Calculated properties

tetragonal Zr$_{3}$S$_{2}$ in I4/mmm / rVV10 / atomic volume: 19.9 Å3/atom
spinel TiS$_{2}$, -2.25% equibiaxial strain in (110) / DFT (LDA) / atomic volume: 17.4 Å3/atom; vs measured: unstrained TiS2 (C2/m): volume = 39.12 Å³/atom (diffraction)
TeSe2 in C2, +1.6% uniaxial strain along [010] / optB86b-vdW (remark: doubtful: it relaxed to a cell whose proportions differ from the given one's by over 8%) / atomic volume: 27.6 Å3/atom
trigonal ordered ZnS$_{0.5}$Te$_{0.5}$ in P3m1 / hybrid DFT (HSE06) / atomic volume: 24.3 Å3/atom
cubic Cd$_{3}$BeS$_{4}$ in P$\bar{4}$3m, +1% equibiaxial strain in (001) / r2SCAN+D3(BJ)-ATM / atomic volume: 22.0 Å3/atom
tetragonal Cu$_{2}$Sc$_{2}$Sr$_{3}$O$_{5}$Se$_{2}$ in I4/mmm / DFT (PBEsol) / atomic volume: 15.6 Å3/atom
rhombohedral PbBaF$_{6}$ in R$\bar{3}$m / DFT (PBEsol) / atomic volume: 15.7 Å3/atom; vs measured: volume = 15.08 Å³/atom (diffraction)
LaCoSi3 in Fmm2 / DFT (PBEsol) (remark: doubtful: it relaxed to a cell whose proportions differ from the given one's by over 8%) / atomic volume: 16.4 Å3/atom
orthorhombic Cu$_{2}$Sn$_{3}$Al in Fmm2, -2.4% [010] uniaxial strain / DFT (PBEsol) / atomic volume: 18.7 Å3/atom
SnSi3 in Pmmn, -2.25% biaxial strain in the (010) plane / GFN1-xTB (tight binding) / atomic volume: 23.6 Å3/atom
Ba4GeS5 in I4, at 2 GPa / DFT (PBEsol) / atomic volume: 28.5 Å3/atom
Sr2AgAuO4 in C2/m / PBEsol+D3(BJ) / atomic volume: 14.9 Å3/atom
monoclinic GaAt$_{3}$ in C2/m / DFT (LDA) / atomic volume: 37.4 Å3/atom
triclinic ordered Zn$_{0.5}$Cd$_{0.5}$SiP$_{1.5}$As$_{0.5}$ in P1 / DFT (LDA) / atomic volume: 20.1 Å3/atom
MoCuO$_{4}$-III, -4.5% equibiaxial strain in (010) / DFT (r2SCAN) (remark: not the ground state) / atomic volume: 10.6 Å3/atom; vs measured: unstrained MoCuO4 (P-1): volume = 11.13 Å³/atom (diffraction)
CuAlCl4 in I-4 / DFT (PBEsol) / atomic volume: 24.6 Å3/atom; vs measured: CuAlCl4 (Pna21): volume = 25.06 Å³/atom (293 K, diffraction)